Q: What does r²SCAN give for Y3Zr(PO4)4 (P1)?
A: The volume is 11 Å^3/atom.

Q: What does optB86b-vdW give for Ba2Zn (I4/mmm)?
A: The volume is 41 Å^3/atom.

When (NH3OH)2C4O4N10·H2O (P21) is measured, the volume is 9.49 Å³/atom (173 K, diffraction).
Q: What does r2SCAN+rVV10 give for (NH3OH)2C4O4N10·H2O (P21)?
A: The volume is 9 Å^3/atom.

Task: estimate the r²SCAN result for Rb2MgWO2(AsO4)2 (P1).
Answer: volume 16 Å^3/atom